First-principles data

Q: What does r2SCAN+rVV10 give for WRuPtNi (I-4m2)?
A: The mean atomic volume is 13.6 A^3/atom.

Task: estimate the HSE06 result for MgCN2 (R-3m) (+0.75% (0001) biaxial strain).
Answer: out-of-plane strain normal to (0001) -0.225 %

Q: What does SevenNet-0 (machine-learned potential) give for Ba2IrNiO6 (I4/mmm) (in the unit cell of Sr2IrNiO6)?
A: The min. optical phonon freq. at Γ (imag. as negative) is 95.93 cm-1.

Task: estimate the r2SCAN result for Ca4PCl5 (C2/m) (uniaxially strained by +1% along [100]).
Answer: longest Ca–X distance (X = first-shell neighbor) 2.905 Å and average strain perpendicular to the loading direction -0.179 %

Q: What does PBEsol give for Mg3ZrRh4 (R-3m)?
A: The formation energy is -0.62 eV/atom.

Task: estimate the r2SCAN result for AgMgBi (C2/m).
Answer: average DOS within approximately ±0.2 eV of the Fermi level 0.081 states/eV per atom

Q: What does r2SCANh+SOC give for Ca4Ta2O9 (P6_3/m)?
A: The calculated lowest direct bandgap is 6.061 eV.

Q: What does HSE06 give for La2Pd2GeAs (P-6m2) (at 1 GPa)?
A: The mean atomic volume is 22.5 A^3/atom.

Task: estimate the PBEsol result for MgRuSi2O6 (C2/m).
Answer: direction-averaged hole mass m_h (harmonic mean) 2.212 m₀, Hill shear modulus 54.69 GPa, E_Hill 142.8 GPa, ν_VRH 0.305 and longitudinal wave velocity of the polycrystalline aggregate 6.657 km/s

Q: What does MACE-MPA-0 (machine-learned potential) give for Hf4NiGe (I422)?
A: The bulk modulus K is 136 GPa.

Q: What does TASK give for Hg3ZnS2Se2 (Cmm2)?
A: The electron effective mass is 0.07 m₀.

Task: estimate the LDA (VWN) result for TiSe (P6_3/mmc).
Answer: average DOS within approximately ±0.2 eV of the Fermi level 0.572 states/eV per atom and ⟨v_F⟩ 2.463 10⁵ m/s

Q: What does LDA give for LaInSe2 (R-3m) (remark: doubtful: it includes the strain energy of another functional's geometry)?
A: The formation energy is -1.28 eV/atom.

Q: What does HSE06 give for Ba3GeN (Pm-3m) (remark: doubtful: it includes the strain energy of another functional's geometry)?
A: The formation energy is -0.37 eV/atom.

Task: estimate the r2SCAN result for Cd2ZnSe3 (Cc) (remark: without LO-TO splitting).
Answer: ω_max(Γ) 207 cm-1

Task: estimate the r2SCAN result for α-AgGaO2 (uniaxially strained by -1% along [0001]) (remark: without LO-TO splitting).
Answer: ω_max(Γ) 681 cm-1
When unstrained AgGaO2 (3-layer polytype, R-3m) is measured, the highest zone-centre phonon is 674 cm⁻¹ (powder, Raman).

Q: What does PET-MAD-S 1.6 (machine-learned potential) give for RaNiBr6 (R-3m)?
A: The mean atomic volume is 30.6 A^3/atom.

Task: estimate the PBEsol result for SrGa2S4 (I422).
Answer: bulk modulus K 39 GPa

Task: estimate the rev-vdW-DF2 result for CS2 (Cmce) (at a pressure of 6 GPa).
Answer: mean atomic volume 18.2 A^3/atom

Task: estimate the r2SCAN result for Cd2OSe (Pnma).
Answer: mass per unit volume 6.531 g/cm^3, average nearest-neighbor distance ⟨d_NN⟩ 2.304 Å, lattice constant a 6.104 Å, lattice constant b 3.805 Å, unit-cell edge length c 14.00 Å and mean Se-site bond distance (CN = 5) 2.776 Å

Q: What does PBEsol give for Al2SSe2 (Cc) (+1% (010) biaxial strain)?
A: The mean atomic volume is 24.0 A^3/atom.

Q: What does PET-OMat-S+D3(BJ) (machine-learned potential) give for CsNaCd2As2 (P-3m1) (remark: doubtful: it relaxed to a cell whose proportions differ from the given one's by over 8%)?
A: The elastic stiffness coefficient c44 is 16.88 GPa, the ν_VRH is 0.263, the longitudinal wave velocity of the polycrystalline aggregate is 3.146 km/s, the isotropic aggregate V_S is 1.784 km/s and the Debye temperature from elastic constants is 195.8 K.

Task: estimate the optB88-vdW result for YIn (Cmcm) (remark: doubtful: it includes the strain energy of another functional's geometry).
Answer: formation energy -0.48 eV/atom

Q: What does PBEsol give for YCuOSe (P4/nmm) (at a pressure of 5 GPa) (remark: without LO-TO splitting)?
A: The ω_max(Γ) is 545 cm-1.

Task: estimate the LDA (VWN) result for Mg2Al2S2Se3 (P-3m1).
Answer: calculated lowest direct bandgap 1.353 eV

Task: estimate the r2SCAN result for W3SiGe5 (C2).
Answer: minimum first-shell distance around Ge 2.606 Å and longest Ge–X distance (X = first-shell neighbor) 2.787 Å

Task: estimate the HISS result for Co3Si (P63/mmc) (+3% biaxial strain in the (10-10) plane).
Answer: calculated band-gap energy 0.00 eV
When unstrained Co3Si (phase not stated) is measured, the band gap is 0 eV (metallic, no gap).

Task: estimate the PBEsol result for PdAlO2 (R-3m).
Answer: average DOS within approximately ±0.2 eV of the Fermi level 0.122 states/eV per atom, Hill shear modulus 99.72 GPa, E_Hill 257.3 GPa, elastic stiffness coefficient c11 342.0 GPa, elastic stiffness coefficient c12 109.0 GPa and elastic stiffness coefficient c13 85.72 GPa

Q: What does PBEsol give for HfSnO4 (Cmmm)?
A: The calculated band-gap energy is 2.29 eV.

Q: What does r2SCAN give for CuPO2 (I-42d)?
A: The mass per unit volume is 4.538 g/cm^3, the average nearest-neighbor distance ⟨d_NN⟩ is 1.956 Å, the lattice constant a is 4.139 Å, the unit-cell edge length c is 10.81 Å and the mean P-site bond distance (CN = 4) is 1.917 Å.

Q: What does r2SCAN give for Pb5S2Se3 (I4/mmm) (remark: without LO-TO splitting)?
A: The ω_max(Γ) is 194 cm-1.

Q: What does r2SCAN+D3(BJ) give for ZrSe2 (R-3m) (at a pressure of 4 GPa)?
A: The lattice constant a is 3.719 Å, the unit-cell edge length c is 17.95 Å, the mass per unit volume is 5.772 g/cm^3, the average nearest-neighbor distance ⟨d_NN⟩ is 2.663 Å, the minimum first-shell distance around Zr is 2.663 Å and the longest Zr–X distance (X = first-shell neighbor) is 2.663 Å.
In the lab, ZrSe2 (hexagonal, P-3m1) at ambient pressure shows a density of 5.48 g/cm³.